Calculated properties

With DFT-PBEsol, we obtain for Pb<sub>4</sub>Zr<sub>2</sub>Sb<sub>2</sub>O<sub>13</sub> in Imm2, No. 44 (-2.4% strain applied along the [100] axis) a mean atomic volume of 14.3 A^3/atom.
Calculations on double perovskite Sr<sub>2</sub>AlTaO<sub>6</sub> in Fm-3m, No. 225 with SevenNet-0+D3(BJ) (machine-learned potential) yield a mean atomic volume of 11.9 A^3/atom.
With DFT-PBE, we obtain for Ge<sub>2</sub>SiN<sub>4</sub> in R3m, No. 160 (-1.5% equibiaxial strain in (0001)) a mean atomic volume of 9.4 A^3/atom.
With PET-MAD-S 1.6 (machine-learned potential), we obtain for Ti3Ta5C4 in P3m1 (-0.5% uniaxial strain along [0001]) a mean atomic volume of 13.3 A^3/atom.
Measurements on Ru (P63/mmc) find a volume of 13.55 Å³/atom (diffraction). With optB86b-vdW, we obtain for Ru a mean atomic volume of 13.5 A^3/atom.
Calculations on InGa<sub>7</sub>PAs<sub>7</sub> in Cm, No. 8 (+2% equibiaxial strain in (001)) with DFT-PBE yield a mean atomic volume of 24.7 A^3/atom.
With PET-OMAD-S+D3(BJ) (machine-learned potential), we obtain for ZrTiN2O in Cc (-2% biaxial strain in the (001) plane) a mean atomic volume of 10.9 A^3/atom.
As measured, unstrained MnFeAs (P-62m) has a volume of 13.38 Å³/atom (diffraction). Calculations on MnFeAs in P-62m, No. 189 (+2% equibiaxial strain in (0001)) with PET-OMat-S (machine-learned potential) yield a mean atomic volume of 13.3 A^3/atom.
With revPBE+D3(BJ), we obtain for ordered Ge<sub>0.5</sub>Si<sub>0.5</sub>C in P-6m2, No. 187 (at a pressure of 2 GPa) a mean atomic volume of 13.5 A^3/atom.
Calculations on Cs<sub>2</sub>HgInBr<sub>6</sub> in Fm-3m, No. 225 (at a pressure of 1.5 GPa) with DFT-PBE yield a mean atomic volume of 34.2 A^3/atom.
With PET-MAD-S 1.6+D3(BJ) (machine-learned potential), we obtain for Sn<sub>2</sub>PtSe<sub>6</sub> in P-3m1, No. 164 (+2.4% strain applied along the [11-20] axis) a mean atomic volume of 24.5 A^3/atom.
With DFT (r2SCAN), we obtain for ordered In<sub>0.75</sub>Ga<sub>0.25</sub>Se in Cmmm, No. 65 a mean atomic volume of 24.4 A^3/atom.
Calculations on ScHf<sub>2</sub>Nb in Pmm2, No. 25 (-1% equibiaxial strain in (001)) with SevenNet-0 (machine-learned potential) (remark: doubtful: it relaxed to a cell whose proportions differ from the given one's by over 8%) yield a mean atomic volume of 21.5 A^3/atom.
Calculations on Ta3Ga2 in P4/mbm (+1% biaxial strain in the (110) plane) with PET-OMat-S (machine-learned potential) yield a mean atomic volume of 17.0 A^3/atom.
With DFT-PBEsol, we obtain for ordered Hf<sub>0.5</sub>Zr<sub>0.5</sub>C in R-3m, No. 166 a mean atomic volume of 12.5 A^3/atom.
With PET-MAD-S 1.6 (machine-learned potential), we obtain for InGaNAs in P3m1, No. 156 (+0.8% equibiaxial strain in (0001)) a mean atomic volume of 19.2 A^3/atom.
With DFT-PBE, we obtain for Fe2Co4PbSi in R-3m (-1% biaxial strain in the (0001) plane) a mean atomic volume of 12.6 A^3/atom.
Calculations on CsTlCl3 in Fm-3m (+1% uniaxial strain along [111]) with PET-OMAD-S (machine-learned potential) yield a mean atomic volume of 33.6 A^3/atom.
With DFT-PBEsol, we obtain for Ni5Ge3 in C2/c (at 15 GPa) a mean atomic volume of 11.2 A^3/atom.
With PET-OMat-S (machine-learned potential), we obtain for GaInNSb in P4/mmm, No. 123 a mean atomic volume of 19.0 A^3/atom.
Calculations on ZnGeO<sub>3</sub> ilmenite with DFT-PBE yield a mean atomic volume of 10.4 A^3/atom.
Calculations on LaYAl<sub>2</sub>O<sub>6</sub> in R32, No. 155 with DFT (r2SCAN) yield a mean atomic volume of 10.5 A^3/atom.
As measured, Fe3Ga (Pm-3m) has a volume of 12.45 Å³/atom (diffraction). With DFT-PBE, we obtain for D03 Fe<sub>3</sub>Ga a mean atomic volume of 11.9 A^3/atom.
With DFT (r2SCAN), we obtain for YLu<sub>3</sub>Ni<sub>4</sub>Sb<sub>4</sub> in P-43m, No. 215 (at a pressure of 9 GPa) a mean atomic volume of 18.9 A^3/atom.